Simulation summary

Compound & Space group & Case & measured & Theory & Remark & Result \\
\hline
orthorhombic InGaPAs & I2₁2₁2₁, orthorhombic & -1.5% axial strain in the [010] direction & - & DFT-PBEsol & - & volume 23.8 Å³ per atom \\
TaW2N3 & P-6m2 & - & - & DFT (LDA) & - & energy of formation -0.85 eV per atom \\
trigonal PbSiCSn & P3m1, trigonal & - & - & DFT-PBE & - & volume 22.7 Å³ per atom \\
tetragonal molybdenum(IV) oxide & - & - & a = 4.847, c = 2.814 Å (diffraction); MoO2 (rutile-type): density 6.47 g/cm³ & DFT-PBEsol & - & density 6.315 g/cm³; mean distance to the nearest neighbour 1.991 Å; lattice constant a 4.618 Å; lattice constant c 3.156 Å; mean distance from the Mo site to its 6 nearest neighbours 2.016 Å \\
PtS2 & - & sheet & - & DFT-PBEsol & - & ionization potential 6.35 eV \\
monoclinic SnSiSe₄ & C2, monoclinic & +0.5% (001) biaxial strain & - & MACE-MPA-0 (machine-learned potential) & - & volume 33.4 Å³ per atom \\
ZrCr3N4 & Cmmm & at 6 GPa & - & DFT-PBE & - & longest distance from N to its first shell of neighbours 2.204 Å; change in volume -2.465 % \\
trigonal lanthanum yttriate (LaYO₃) & P3̄m1, trigonal & - & - & DFT (LDA) & - & calculated band gap 3.79 eV \\
orthorhombic TiGeO₄ & Cmmm, orthorhombic & +2% biaxial (100) strain at constant perpendicular cell length & - & B3LYP & - & calculated band gap 2.89 eV \\
monoclinic CuGaSSe & Cc, monoclinic & - & - & DFT-PBEsol & - & lattice constant a 7.706 Å; lattice constant b 7.707 Å; lattice constant c 6.623 Å; density 5.051 g/cm³; mean distance to the nearest neighbour 2.311 Å; β of the conventional cell 125.2 ° \\
monoclinic Ga₅AlP₃As₃ & Cm, monoclinic & - & - & DFT (LDA) & - & mean electron mass 0.09 electron masses \\
Sc2In2BN5 & R3m & - & - & MACE-MPA-0 (machine-learned potential) & without LO-TO splitting & top optical phonon 616 cm⁻¹ \\